{"formula": "HfZrN2", "sg": "P3m1, no. 156", "xc": "DFT (PBE)", "average volume per atom [Å³ per atom]": 11.9}
{"formula": "cubic perovskite lead metastannate", "xc": "DFT-LDA", "average volume per atom [Å³ per atom]": 13.2, "experiment": "PbSnO3 (Fd-3m): volume 15.39 Å³/atom (diffraction)"}